Calculated properties

With DFT (LDA), we obtain for a two-dimensional crystal of ordered Hf0.5Zr0.5S2 [C2/m, #12] (1-layer slab) a calculated lowest direct bandgap of 1.081 eV.
Calculations on a (110)-cut slab of disilicon dinitride oxide (≈14-Å-thick layer) with revPBE+D3 yield a calculated lowest direct bandgap of 4.004 eV.
Calculations on ZrSnS4 [P2/m, #10] with DFT-HSE06 yield a calculated lowest direct bandgap of 1.312 eV.
With DFT-PBEsol, we obtain for Li2HfF6 [P-31m] a calculated lowest direct bandgap of 7.516 eV.
With DFT-PBE, we obtain for CaZn2As2 [P-3m1, #164] a calculated lowest direct bandgap of 0.373 eV.
Calculations on gallium orthophosphate [I-4, #82] with HSE06@PBE yield a calculated lowest direct bandgap of 6.993 eV. When GaPO4 (P3121) is measured, the band gap is 7.1 eV.
With DFT-r2SCAN, we obtain for the (11-20) facet of MgS2 [R-3m, #166] (t_film = 21.9 Å) a calculated lowest direct bandgap of 1.502 eV.
Calculations on cesium chloride [Pm-3m, #221] with HSE06@PBE yield a calculated lowest direct bandgap of 6.534 eV. In experiments on it, the band gap is 8.4 eV (approximate, exciton absorption not clearly separated, optical absorption).
Calculations on the (010) facet of aluminium tantalate [Pbcn, #60] (t_film = 5.6 Å) with HSE06@PBE yield a calculated lowest direct bandgap of 6.339 eV.
With DFT-PBE, we obtain for a (10-10)-cut slab of cadmium telluride (≈12-Å-thick layer) a calculated lowest direct bandgap of 1.188 eV.
Calculations on a two-dimensional crystal of boron nitride [P-6m2, #187] (2L) with DFT-PBEsol yield a calculated lowest direct bandgap of 4.451 eV. Experimentally, BN (hexagonal (layered), P63/mmc) has a smallest direct gap of 6.42 eV (film, 300 K, photocurrent excitation spectroscopy).
Calculations on the (110) facet of SC16 gallium(III) arsenide (t_film = 9.7 Å) with WC yield a calculated lowest direct bandgap of 0.443 eV. In experiments on bulk GaAs (sphalerite, F-43m), the band gap is 1.43 eV (at Γ).
With DFT-HSE06, we obtain for the (110) facet of CuSi2N3 [Cmc21, #36] (t_film = 9.5 Å) a calculated lowest direct bandgap of 3.505 eV.
With DFT-PBEsol, we obtain for the (11-20) surface of MgZnSSe [P3m1] (4.0 Å film) a calculated lowest direct bandgap of 3.123 eV.
Calculations on the (11-20) facet of ordered Ga0.5In0.5P0.5Sb0.5 [R3m, #160] (t_film = 8.5 Å) with DFT (LDA) yield a calculated lowest direct bandgap of 0.988 eV.
With DFT-r2SCAN, we obtain for the (101) facet of Sc2BiO4Br [P4/mmm, #123] (t_film = 10.8 Å) a calculated lowest direct bandgap of 3.035 eV.
With DFT-PBEsol, we obtain for orthorhombic ZnSb [Pbca] (remark: doubtful: the gap is so narrow that the bands may be crossed or inverted) a calculated lowest direct bandgap of 0.392 eV.
With DFT (LDA), we obtain for the (100) facet of rutile germania [P42/mnm, #136] (t_film = 20.1 Å) a calculated lowest direct bandgap of 2.140 eV. Experimentally, bulk GeO2 (rutile, P42/mnm) has an optical gap of 5.35 eV (direct-allowed transition).
With DFT-HSE06, we obtain for the (100) surface of GeSc2Te4 [I-4m2] (5.8 Å film) a calculated lowest direct bandgap of 1.756 eV.
Calculations on the (001) facet of pyrite-type CdSe2 (t_film = 13.5 Å) with PBE0@PBE yield a calculated lowest direct bandgap of 2.322 eV.
Calculations on the (11-20) facet of ordered AlP0.5As0.5 [R3m, #160] (t_film = 5.9 Å) with HSE06@PBE yield a calculated lowest direct bandgap of 0.965 eV.
With HSE06@PBE, we obtain for the (100) surface of HfZrO4 [I-4m2] (4.0 Å film) a calculated lowest direct bandgap of 6.600 eV.
Calculations on the (11-20) facet of LiMgH3 [R3c, #161] (t_film = 9.9 Å) with PBE+D3 yield a calculated lowest direct bandgap of 3.503 eV.
Calculations on the (001) facet of TiGeO4 [P21/c, #14] (t_film = 9.8 Å) with DFT-HSE06 yield a calculated lowest direct bandgap of 3.743 eV.